Simulation summary

| crystal | space group | system | theory | remark | result | lab value |
|---|---|---|---|---|---|---|
| Al₂TiLa₃O₉ | P4/mmm | uniaxial strain ε = +1% along [110] | DFT (PBE) | - | near-Fermi-level density of states (DOS, window half-width ≈ 0.4 eV) 0.205 states/eV per atom; spin polarization near the Fermi level 30.01 %; largest atomic spin magnetic moment 0.515 μ_B; strain energy 0.858 meV atom⁻¹; uniaxial stress (tension positive) 2.523 GPa | - |
| Ag2Se | Fm-3m | - | PBE+D3(BJ) | - | mean atomic volume 21.1 A^3/atom | Ag2Se (P212121): volume = 19.80 Å³/atom (diffraction) |
| NbTiCrN₃ | P3̄m1 | 33% unlike-species pairs, P3̄m1 ordering | PET-OMat-S (machine-learned potential) | - | E_form -1.06 eV per atom | - |
| TiSiO4 | R-3m | - | PW91 | doubtful: it includes the strain energy of another functional's geometry | E_form -2.84 eV per atom | - |
| Ti₂PbSrS₆ | P4/mmm | - | DFT (PBEsol) | - | mean atomic volume 20.9 A^3/atom | - |
| ScGeGaTe₄ | - | 2D form, cell parameters taken from ScGeSbTe₄ | DFT (PBE) | - | near-Fermi-level density of states (DOS, window half-width ≈ 0.2 eV) 0.399 states/eV per atom | - |
| HfSi₅N₈ | R3̄m | - | DFT (PBE) | - | static dielectric constant ε0 21.4 | - |
| Al₃PAs₂ | I4̄m2 | - | DFT-LDA | - | computed Eg 1.35 eV | - |